Calculated properties

PBE gives Mn2PtRu [No. 123] a net moment of 0.00 μB per atom.
r²SCAN, from the Fermi surface gives IrNbSi [No. 62] a mean plasma frequency of 1.85 eV.
derived from G0W0@r²SCAN predicts that Br3F2HfIn [No. 8] has a theoretical band gap by G0W0 of 4.66 eV.
r²SCAN gives DyP2Ru2 [No. 139] a volume of 15.5 Å³ per atom.
r²SCAN predicts that C4MgN4Se4Zn [No. 2] (remark: without LO-TO splitting) has a top optical phonon of 2168 cm⁻¹.
r²SCAN+rVV10 gives Ge2PtSr2Zn [No. 59] an energy of formation of -0.74 eV per atom.
r²SCAN, of the electrons alone, at long wavelengths gives BaFHO [No. 44] a birefringence of 0.009 and a refractive index of 1.589.
r²SCAN+rVV10 predicts that Cu4Na3S4 [No. 12] has a width of the clear window above the lowest plasmon of 0.00 eV, a width of the hyperbolic range of photon energy of 1.25 eV, a chroma C* of 3, a lightness L* of 50, a redness a* of -3 and a yellowness b* of -1.
a calculation of effective masses (r²SCAN on HSE06's structure, without spin-orbit coupling) predicts that YSnSbO6 [Pna21] has a hole mass in the lightest direction of 5.69 mₑ, a hole mass in the heaviest direction of 35.54 mₑ, a holes' distance to the next band at their edge of 0.03 eV, an electrons' least distance to the next band, among the states near their edge of 1.34 eV, a holes' least distance to the next band, among the states near their edge of 0.00 eV and a distance from the electrons' edge to the other spin's of 0.00 eV.
isotropic Eliashberg theory in PBEsol gives MgPb2TlY2 [No. 71] a superconducting temperature by isotropic Eliashberg theory of 0.2 K.
r²SCAN predicts that cubic lanthanum titanium trioxide has a volume of 12.2 Å³ per atom. In experiments on it, the volume is 12.05 Å³/atom (diffraction).
r²SCAN gives SrHfN2 [P4/nmm] a mean electron mass of 0.36 electron masses.